{"formula": "YScO3", "sg": "R-3c", "xc": "GGA-PBE", "volume [Å³ per atom]": 12.8}
{"formula": "zincblende boron nitride", "case": "under uniaxial strain of -1.2% in the [110] direction", "expt.": "unstrained BN (F-43m): volume = 5.91 Å³/atom (diffraction)", "xc": "MACE-MPA-0+D3(BJ) (machine-learned potential)", "volume [Å³ per atom]": 5.9}